| formula | space group | functional | net spin moment [μB per atom] | experimental value |
|---|---|---|---|---|
| Cs₂Pt | P6₃/mmc | PBE | 0.0 | - |
| CrTe2 | Pnnm | r2SCAN | 0.7 | CrTe2 (P-3m1): saturation moment per atom = 0.5667 μB |
| Ta₉B₄C₇ | R3̄m | r2SCAN | 0.0 | - |
| CeCoSi₂ | Cmcm | r2SCAN | 0.0 | - |
| CsAs2F7 | P-1 | r2SCAN | 0.0 | - |
| YSc₂B₆ | P6/mmm | r2SCAN | 0.0 | - |
| Ra₂GaF₇ | C2/m | r²SCAN+rVV10 | 0.0 | - |
| BaGdAuSe₃ | Cmcm | PBE | 0.0 | - |
| LuOBr | P4/nmm | optB86b-vdW | 0.0 | - |
| Rh₃Tl₄Bi₂ | I4/mcm | r2SCAN | 0.0 | - |
| AlMoO4 | C2/m | r2SCAN | 0.0 | - |
| SrLa₂ON₂ | Immm | HSE06 | 0.0 | - |